formula	symmetry	system	method	remark	volume [Å³ per atom]	experiment
Al$_3$PtWTi	Amm2	-1% [010] uniaxial strain	DFT-r2SCAN	-	15.0	-
NaCl-type InP	-	-2.25% [111] uniaxial strain	M06-SX	-	20.2	unstrained InP (F-43m): volume = 25.41 Å³/atom (diffraction)
Ti$_4$CN$_3$	P2/m	-	BEEF-vdW	-	9.8	-
Ti2TaW5	C2/m	-	DFT-r2SCAN	-	16.1	-
PdB	I4$_1$/amd	-	DFT-PBEsol	doubtful: it relaxed to a cell whose proportions differ from the given one's by over 8%	10.2	-
PdSrF$_6$	Fm-3m	(001)-plane biaxial strain: +3%	r²SCAN+D3(BJ)	-	20.9	-
MoBiN$_3$	Cmcm	(001)-plane biaxial strain: -3%	HISS	-	13.7	-
Bi$_4$O$_4$TeS	Cmmm	-	DFT-HSE06	-	18.9	-
infinite-layer SrCuO2	P4/mmm	-	DFT-r2SCAN	-	13.2	-
Al3NP2	P3m1	-	DFT-PBEsol	-	16.8	-
Al$_3$RhRu$_2$	Cmmm	-	DFT-r2SCAN	-	13.2	-
HfNb2VC4	I4/mmm	-	PET-MAD-S 1.6 (machine-learned potential)	-	11.0	-